First-principles data

PBE+D3(BJ) predicts that a 2D sheet of hexagonal MoSSe (No. 186) (2L) (remark: doubtful) has a CBM depth below vacuum of 3.60 eV.
rev-vdW-DF2 gives the indium monotelluride-I (101) surface (5.5 Å thick) a VBM depth below vacuum of 4.74 eV.
DFT (PBEsol) gives Hf_Zr× in orthorhombic YHf2Zr (No. 25) (32 atoms per supercell) a density of electronic states g(E) within roughly 0.4 eV on either side of the Fermi level of 0.962 states/eV per atom.
PW91 gives triclinic ScAlBr4Cl2 (No. 2) (remark: doubtful) a conduction-band effective mass of 1.40 m0.
rev-vdW-DF2 gives a 2D sheet of monoclinic PtSSe (No. 12) (1L nanosheet) an average nearest-neighbour interatomic distance of 2.436 angstrom, a geometric thickness (center to center of the outermost atoms) of 2.672 angstrom, a unit cell dimension a of 3.625 angstrom and a length of lattice vector b of 6.283 angstrom.
RPBE+D3 gives trigonal InGaAlAs3 (No. 156) a computed widest DOS gap near the Fermi level E_F of 0.314 eV and a computed energy gap between occupied and unoccupied states of 0.314 eV.
PET-OMat-S (machine-learned potential) predicts that tetragonal ordered ZnS0.8Te0.2 (No. 119) (remark: without LO-TO splitting) has a highest optical phonon frequency at Γ of 307 cm^-1.
HSE03 predicts that GaB4N3P2 (R3m) has a computed widest DOS gap near the Fermi level E_F of 0.667 eV and a computed energy gap between occupied and unoccupied states of 0.667 eV.
MS2 predicts that Mg3FeB8 (Cmmm) has a density of electronic states g(E) within roughly 0.4 eV on either side of the Fermi level of 0.263 states/eV per atom, a spin polarization P close to the Fermi level of 9.60 % and a maximum spin magnetic moment on a single atom of 1.432 μ_B.
DFT (PBE) gives the rhombohedral ordered Hg0.5Cd0.5 (11-20) surface (No. 166) (14.2 Å thick) a density of electronic states g(E) within roughly 0.2 eV on either side of the Fermi level of 0.379 states/eV per atom.
DFT (LDA) gives the orthorhombic In2GaTe3 (100) surface (No. 71) (8.7 Å thick) a density of electronic states g(E) within roughly 0.2 eV on either side of the Fermi level of 0.428 states/eV per atom.
DFT (r2SCAN) predicts that v_Ni× in tetragonal LuNi2Si2 (No. 139) (biaxially strained by -1% in the (001) plane, cell of 25 atoms) has a density of electronic states g(E) within roughly 0.4 eV on either side of the Fermi level of 0.553 states/eV per atom.
DFT (LDA) predicts that v_Ge× (site 2 of 2) in rhombohedral ordered Ge0.4Si0.6 (No. 166) (30-atom cell, Si-rich growth conditions) (remark: doubtful: it includes the strain energy of another functional's geometry) has a formation energy E_f of 3.21 eV.
r2SCAN+D3(BJ)-ATM predicts that Cl_Te in a sheet of BiSbSe2Te (1 out of 7) (remark: doubtful: it includes the strain energy of another functional's geometry) has an energy of substitution of -0.72 eV.
DFT (r2SCAN) gives the tetragonal InSn (110) surface (No. 123) (9.4 Å thick) a density of electronic states g(E) within roughly 0.2 eV on either side of the Fermi level of 0.513 states/eV per atom.
HSE06@PBE predicts that a 2D sheet of monoclinic ordered W0.5Mo0.5SSe (No. 8) (2L) (remark: doubtful) has a VBM depth below vacuum of 5.39 eV.
DFT (r2SCAN) predicts that orthorhombic Hf4CN3 (No. 65) has a formation energy from the elements of -1.75 eV atom⁻¹.
DFT (PBE) gives the monoclinic Mn2AlSb (100) surface (No. 4) (9.9 Å thick) a total magnetic moment per atom of 1.30 Bohr magnetons per atom.
DFT (PBE) predicts that v_Te× in trigonal ordered Zn0.5Mg0.5Se0.5Te0.5 (No. 156) (36 atoms per supercell) has a computed widest DOS gap near the Fermi level E_F of 0.452 eV and a computed energy gap between occupied and unoccupied states of 0.452 eV.
DFT (PBE) gives the tetragonal FeCu3 (110) surface (No. 123) (3.6 Å thick) a total magnetic moment per atom of 0.77 Bohr magnetons per atom.
DFT (PBEsol) gives B8N4AsP3 (R3m) a volume of 8.9 Å3/atom.
DFT (PBEsol) predicts that monoclinic MgCd3Zn2S6 (No. 5) has an ε(0) of 9.0.
MACE-MPA-0 (machine-learned potential) predicts that C_Si× in tetragonal TiSi2C3 (No. 119) (54-atom cell, μ_i = μ_i(pure element)) has a formation energy E_f of 3.65 eV.
HSE06@PBE gives c-silicon a computed bandgap of 1.15 eV. Experiment gives Si (Fd-3m) a band gap of 1.12 eV (adamantine, 300 K).
DFT (PBE) gives Mg_Bi in a sheet of BiSbSe3 (1 out of 4) (remark: doubtful) a vacuum work function of 5.40 eV.
SCAN predicts that the γ-aluminum hydride (010) surface (7.3 Å thick) (remark: doubtful: the cells may differ in a second way, such as a distortion that only some of them made, so their differences needn't come from the stated change) has a computed bandgap of 3.21 eV. Experimentally, bulk AlH3 (R-3c) has an optical gap of 3.72 eV (powder, UV-vis diffuse reflectance absorption edge).
WC gives CsAgO (I4/mmm) a computed bandgap of 1.43 eV.
DFT (PBEsol) predicts that the MnP-type nickel germanide (100) surface (10.6 Å thick) has a surface energy γ of 2.04 J/m².
r2SCAN+rVV10 gives rhombohedral ordered Mg0.5Zn0.5Se (No. 166) a conduction-band effective mass of 0.24 m0.
DFT (PBE) predicts that InAl3P2Sb2 (Pmm2) has an incompressibility of 58 GPa.
PBE0@PBE predicts that a (110) thin film of KCl (potassium chloride) (~11 Å thick, outermost K replaced by Ag) has a computed smallest valence-to-conduction band gap at the same k-point of 4.551 eV.
LAK gives the cubic aluminum antimonide (110) surface (8.8 Å thick) a computed smallest valence-to-conduction band gap at the same k-point of 1.737 eV. Experimentally, bulk AlSb (F-43m) has a smallest direct gap of 2.22 eV (300 K).